DFT results

1. ordered Al0.5Ga0.5Te in P4/mmm: LDA V/N 24.0 Å^3/atom
2. stannite-type Cu2HgSiTe4, uniaxial strain ε = -0.8% along [100]: r²SCAN V/N 28.0 Å^3/atom
3. ordered Ga0.75Al0.25As0.25Sb0.75 in Pmm2, biaxially strained by -2.4% in the (100) plane: r²SCAN V/N 26.4 Å^3/atom
4. ordered Mg0.75Zn1.25Ge in P-43m: GGA-PBEsol V/N 18.7 Å^3/atom
5. FeSi2 (iron disilicide) in Fm-3m, biaxially strained by +0.5% in the (111) plane: HSEsol V/N 12.3 Å^3/atom [measured: unstrained FeSi2 (P4/mmm): volume = 12.47 Å³/atom (diffraction)]
6. ferroelectric orthorhombic hafnium dioxide, biaxially strained by +2% in the (100) plane: PET-OMAD-S (machine-learned potential) V/N 11.2 Å^3/atom [measured: unstrained HfO2 (P21/c): volume = 11.53 Å³/atom (diffraction)]
7. Mg2YNi2 in I4/mmm: HISS V/N 18.2 Å^3/atom
8. RbLiCaSe2 in I-4m2: GGA-PBEsol V/N 29.8 Å^3/atom